DFT results

Within optPBE-vdW, Sr2HfS4 (#55) is found to have a calculated direct band gap of 1.527 eV. An isolated sheet of Bi2In2Sb2Te9 (#12) (2 layers) was studied in HSE12s, where its calculated direct band gap equals 0.745 eV. Within DFT-HSE06, the (010) Pb2SnSSe2 surface (#44) (12.0 Å film) is found to have a calculated direct band gap of 1.535 eV. the (110) ordered Sn0.25Ge0.75 surface (#25) (7.1 Å film, hydrogen-capped) was studied in DFT-HSE06, where its calculated direct band gap equals 2.386 eV. Within evGW0@r2SCAN, a sheet of TeSe2 (C2) (2 layers) is found to have a calculated direct band gap of 3.089 eV. Within DFT-PBEsol, monoclinic Y2O3 is found to have a calculated direct band gap of 4.193 eV. Measurements on Y2O3 (Ia-3) find a band gap of 5.6 eV (approximate). the (100) MgGa2GeN4 surface (#121) (6.9 Å film) was studied in HSE12, where its calculated direct band gap equals 1.142 eV. the (100) Mg3SSe2 surface (#71) (9.5 Å film) was studied in HISS, where its calculated direct band gap equals 2.329 eV. An isolated sheet of In2SiS3 (#2) (3 layers) was studied in r2SCAN+rVV10, where its calculated direct band gap equals 2.092 eV. The (11-20) surface of NaCd4P3 (R-3m) (6.5 Å film) was studied in sX-LDA, where its calculated direct band gap equals 0.241 eV. The (110) surface of Mg2SeTe (P4/mmm) (8.6 Å film) was studied in DFT (LDA), where its calculated direct band gap equals 1.020 eV. Within HISS, the (010) ordered Hf0.5Ti0.5SiO4 surface (#71) (9.4 Å film) is found to have a calculated direct band gap of 3.268 eV. Within HISS, NbS2F2 (#2) is found to have a calculated direct band gap of 3.317 eV and a directionally averaged hole effective mass (harmonic mean) of 3.767 m0. Pb4SnSSe4 (I4/m) was studied in N12-SX, where its calculated direct band gap equals 0.673 eV. CdI2-type CaI2 (P-3m1) was studied in GW (G₀W₀@PBEsol), where its calculated direct band gap equals 5.950 eV. Within HSE06@PBE, the (10-10) MgS surface (#186) (6.9 Å film) is found to have a calculated direct band gap of 3.930 eV. An isolated sheet of ordered Hf0.75Ti0.25S0.75Se1.25 (#6) (2 layers) was studied in HISS, where its calculated direct band gap equals 1.322 eV and its directionally averaged hole effective mass (harmonic mean) equals 0.207 m0. the (100) CsAgCdTe2 surface (#119) (9.1 Å film) was studied in N12-SX, where its calculated direct band gap equals 1.895 eV. Within PBEsol+D3(BJ), a (10-10) film of NaSrBi (about 7 Å thick (on the ordered crystal's own axes), with Ca for the outermost Sr) is found to have a calculated direct band gap of 0.346 eV. Within DFT-PBEsol, the (110) Sr2SnO4 surface (#64) (5.2 Å film) is found to have a calculated direct band gap of 2.299 eV. As measured, bulk Sr2SnO4 (Cmce) has an optical gap of 4.6 eV (roughly, at an unstated temperature, by optical absorption). Within rVV10, a sheet of Pt4S2Se3Te3 (Cm) (1 layer) (remark: doubtful: the gap is so narrow that the bands may be crossed or inverted) is found to have a calculated direct band gap of 0.534 eV. Within HISS+SOC, the (10-11) surface of hexagonal La2O3 (P-3m1) (11.8 Å film) is found to have a calculated direct band gap of 2.380 eV. When La2O3 (C-form, Ia-3) is measured, the optical gap is 5.6 eV (film, onset of strong absorption, UV absorption edge). Rb2ZnAsH (#11) was studied in HSE12s, where its calculated direct band gap equals 2.319 eV. Within DFT-HSE06, the (10-10) FrSnAs surface (#186) (7.3 Å film) is found to have a calculated direct band gap of 0.766 eV.